- Al2 As1 Sb1 (#160), (11-20)-oriented surface, 10.4 Å film: DFT-HSE06 ionization potential 5.4 eV
- L10 PtFe (#123): AM05 net moment 1.6 μB per atom [measured: net moment 1.7 μB/atom]
- CdPbSSe (R3m), (11-20) surface, 6.1 Å film: vdW-DF-C09 calculated band gap 2.1 eV
- Fe1 Ni2 Pt2 (#166): DFT-PBEsol volume 13 Å³ per atom
- TaSTe (R3m), sheet, 2 layers: LDA (VWN) density of states within about 0.2 eV of the Fermi level 0.760 states/eV per atom
- Ba2 Hf1 S6 Zr1 (#14): HSE06@PBE calculated band gap 2.1 eV
- C3 Hf4 N1 (#166), (11-20)-oriented surface, 8.2 Å film: DFT-PBE density of states within about 0.2 eV of the Fermi level 0.285 states/eV per atom
- YHg (Pm-3m), (110) surface, 15.6 Å film: DFT-r2SCAN surface energy 1.0 J/m²
- osmium disulfide (#58), (100)-oriented surface, 13.5 Å film: DFT-r2SCAN mean distance to the nearest neighbour 2.261 Å, distance between the film's outermost nuclei 13.12 Å, shortest distance between two atoms 2.139 Å
- WSTe (P63mc), sheet, 2 layers: PBE+D3(BJ) (remark: doubtful: the gap is so narrow that the bands may be crossed or inverted) calculated band gap 0.1 eV
- beta-MoGe2 (I4/mmm): PET-OMAD-S (machine-learned potential) energy of formation -0.2 eV per atom
- zinc-blende GaP (F-43m): PBE0 calculated band gap 3.0 eV [measured: band gap 2.25 eV (zincblende, indirect)]